Simulation summary

We ran G0W0@r2SCAN on MoO3 (P2/c) (start: r²SCAN) and found that its lowest direct E_g^QP (G0W0 from r2SCAN) is 3.43 eV and its r2SCAN-based G0W0 direct–fundamental gap difference is 0.03 eV. Measurements on MoO3 (orthorhombic alpha-MoO3, Pnma) find a smallest direct gap of 3.2 eV (nanostructure, diffuse reflectance spectroscopy).